First-principles data

SevenNet-l3i5 (machine-learned potential) run on Cu₄InTe₈Tl₃ (C2, no. 5) finished: volume per atom = 32.0 Å³/atom
PBEsol run on ordered Cs₀.₅K₀.₅CaBi (P4mm, no. 99) finished: volume per atom = 41.9 Å³/atom
PET-OMAD-S (machine-learned potential) run on Al₆AuLa (P4/mmm, no. 123) finished: volume per atom = 19.7 Å³/atom
EAM (force field) run on Al₅Cu₃ (C2/m, no. 12) finished: volume per atom = 13.4 Å³/atom
PET-OMat-S (machine-learned potential) run on Na2AlScSe4 (P2/m) finished: volume per atom = 22.6 Å³/atom
LDA run on rock salt SeSn (Fm3̄m, no. 225) finished: volume per atom = 26.3 Å³/atom [experiment: volume = 27.27 Å³/atom (diffraction)]
r²SCAN run on Ag₂Au₃Sn (C2, no. 5) finished: volume per atom = 18.4 Å³/atom
PBEsol run on Mg4AlSn (P4/mmm) finished: volume per atom = 24.8 Å³/atom